r2SCAN run on Zr4V5 [I4/mmm] finished: volume per atom = 18 Å3/atom
rMS-RPBEl run on CeAg3Bi2 [P-3m1] finished: volume per atom = 24 Å3/atom
MACE-MPA-0 (machine-learned potential) run on VTi2C2 [P63/mmc] finished: volume per atom = 12 Å3/atom
PBEsol run on ZrNbAg6 [Amm2] finished: volume per atom = 18 Å3/atom
PBEsol+D3(BJ) run on HgSe [P42/mnm] finished: volume per atom = 30 Å3/atom; vs expt.: HgSe (F-43m): volume 27.98 Å³/atom (diffraction)
MACE-MPA-0 (machine-learned potential) run on In3BP4 [Amm2] finished: volume per atom = 23 Å3/atom
PBEsol run on ScTa2Ga4 [I4/mmm] finished: volume per atom = 17 Å3/atom
r2SCAN run on L10 AuCu [P4/mmm], under biaxial strain of -4.5% in the (100) plane finished: volume per atom = 14 Å3/atom; vs expt.: unstrained AuCu (P4/mmm): volume 14.39 Å³/atom (diffraction)
PET-OMat-S (machine-learned potential) run on Y4GeBiSe2 [Imma] finished: volume per atom = 27 Å3/atom
PBEsol run on Y6HgIn5 [Cmmm] finished: volume per atom = 25 Å3/atom
HSE06 run on GeSe2 [I-42d], under biaxial strain of -1.5% in the (110) plane finished: volume per atom = 28 Å3/atom
MACE-MPA-0 (machine-learned potential) run on PrMnTiSn2 [I-4m2] finished: volume per atom = 23 Å3/atom
EAM (force field) run on CuAl8 [I4/mmm], under biaxial strain of -1% in the (001) plane finished: volume per atom = 15 Å3/atom
r2SCAN run on V2MoO6 [P-31m], under biaxial strain of +1.2% in the (0001) plane finished: volume per atom = 10 Å3/atom
SevenNet-0 (machine-learned potential) run on W2Mn3Co [R-3m] finished: volume per atom = 12 Å3/atom
PBEsol run on Zn2MoO4 [C2/c], +1.2% uniaxial strain along [010] finished: volume per atom = 13 Å3/atom
PBEsol run on V3Al [Pm-3n] finished: volume per atom = 13 Å3/atom
SevenNet-l3i5 (machine-learned potential) run on InAlS2 [C2/c] (remark: doubtful: it relaxed to a cell whose proportions differ from the given one's by over 8%) finished: volume per atom = 26 Å3/atom
PET-MAD-S 1.6 (machine-learned potential) run on In3GaAs4 [Amm2] finished: volume per atom = 28 Å3/atom
HISS run on Heusler FeCo2In (remark: doubtful) finished: volume per atom = 14 Å3/atom; vs expt.: volume 11.67 Å³/atom (diffraction)
r2SCAN run on MgRuPtIn [P4/mmm] finished: volume per atom = 16 Å3/atom
r²SCAN+rVV10 run on W3Ag2Ni [P4/mmm] finished: volume per atom = 15 Å3/atom
PBEsol run on CdAlInS2Te2 [C2] finished: volume per atom = 28 Å3/atom
HSE06 run on In2Ga3P5 [Imm2] finished: volume per atom = 22 Å3/atom